Calculated properties

compound; space group; case; functional; remark; result; experiment
BaPdSiGe2; I4mm; biaxially strained by +3% in the (100) plane; DFT-r2SCAN; -; "density of states within about 0.2 eV of the Fermi level 0.367 states/eV per atom; energy relative to the unstrained cell 12.93 meV/atom; mean in-plane stress, positive in tension 3.056 GPa"; -
CaScPt2Zn; I-4m2; -; DFT-r2SCAN; -; formation energy -0.98 eV per atom; -
TaNb3CN3; P4mm; -; DFT-HSE06; -; volume 10.7 Å³ per atom; -
Ru2CuAl3; Amm2; -; PET-OMat-S (machine-learned potential); doubtful: it relaxed to a cell whose proportions differ from the given one's by over 8%; lowest optical phonon at the zone centre (negative if imaginary) 115.3 cm⁻¹; -
Zr3Ru3Ir3AlIn2; Imm2; -; DFT-r2SCAN; -; "density of states within about 0.4 eV of the Fermi level 0.178 states/eV per atom; highest zone-centre vibration of the computed cell 297.4 cm⁻¹; energy of mixing from ZrRuIrAl and ZrRuIrIn in the F-43m structure 2.219 meV/atom"; -
Sc4Ga3N7; R-3m; in the Sc4In3N7 lattice; DFT-HSE06; -; calculated smallest direct gap 1.874 eV; -
CuBTeSe; Cc; -; PBE0; -; lowest optical phonon at the zone centre (negative if imaginary) 71.54 cm⁻¹; -
LaHS2; P2_1/m; uniaxial strain ε = -3% along [100]; HISS; -; lowest optical phonon at the zone centre (negative if imaginary) 70.16 cm⁻¹; -
GaSiO3; P-31m; -; MS-PBEl; -; electron effective mass 0.37 electron masses; -
Al3NiPt4; I4/mmm; -; PET-OMat-S (machine-learned potential); -; "shear modulus (Hill average) 83.26 GPa; Young's modulus (Hill average) 219.0 GPa; highest zone-centre vibration of the computed cell 340.6 cm⁻¹; Poisson's ratio (Hill average) 0.315; longitudinal speed of sound in a polycrystal 4.786 km/s; transverse speed of sound in a polycrystal 2.485 km/s"; -
TiP; R3m; -; DFT-PBEsol; -; "density of states within about 0.2 eV of the Fermi level 0.342 states/eV per atom; mean Fermi velocity 2.792 10⁵ m/s; Drude plasma energy (mean over directions) 2.068 eV; Drude plasma energy (in the basal plane) 2.273 eV; resistivity times mean free path, ρλ (mean over directions) 34.03 10⁻¹⁶ Ω m²; resistivity times mean free path, ρλ (in the basal plane) 28.36 10⁻¹⁶ Ω m²"; -
MgAl2O4 spinel; Fd-3m; uniaxial strain ∥ [111]: +2.4%, transverse dimensions constant; r²SCAN+D3(BJ); -; static dielectric constant 8.2; unstrained MgAl2O4 (spinel, Fd-3m): static permittivity = 8 (ceramic)
Mg3Sn3S2Se4; P-3m1; -; DFT-HSE06; -; density of states within about 0.4 eV of the Fermi level 0.077 states/eV per atom; -
MgRuIrGa; F-43m; -; DFT-PBEsol; -; bulk modulus 194 GPa; -
double perovskite Ba2MnWO6; Fm-3m; -; DFT-r2SCAN; not the ground state; largest spin moment on one atom 4.361 μB; ordered moment = 4.5 μB (cubic double perovskite, for Mn, 2 K, neutron powder diffraction)
GeZr3C3Sn; Pmm2; -; r²SCAN+rVV10; -; volume 18.7 Å³ per atom; -
V4FeMo3; Fmmm; -; DFT-PBEsol; -; "density of states within about 0.2 eV of the Fermi level 0.744 states/eV per atom; shear modulus (Hill average) 94.39 GPa; Young's modulus (Hill average) 250.7 GPa; Poisson's ratio (Hill average) 0.328; longitudinal speed of sound in a polycrystal 6.598 km/s; transverse speed of sound in a polycrystal 3.338 km/s"; -
MgZrFe4; F-43m; -; DFT-PBEsol; -; volume 13.2 Å³ per atom; -
Cu2ScGaS4; I-4; -; DFT-r2SCAN; without LO-TO splitting; highest zone-center phonon 373 cm⁻¹; -
D019 YMg3; P6_3/mmc; -; DFT-PBEsol; -; density of states within about 0.2 eV of the Fermi level 0.843 states/eV per atom; -
VSe2; P6_3/mmc; in the VS2 lattice; BEEF-vdW; -; lowest optical phonon at the zone centre (negative if imaginary) 21.82 cm⁻¹; -
Ni2SnGe3; Pn-3m; -; MACE-MPA-0 (machine-learned potential); -; volume 17.3 Å³ per atom; -
La2SnGe; Pm; -; SevenNet-l3i5 (machine-learned potential); -; "highest zone-centre vibration of the computed cell 145.0 cm⁻¹; energy of mixing from LaSn and LaGe in the Cmcm structure 20.87 meV/atom"; -
GeSnS2; Amm2; -; rVV10; -; calculated band gap 0.61 eV; -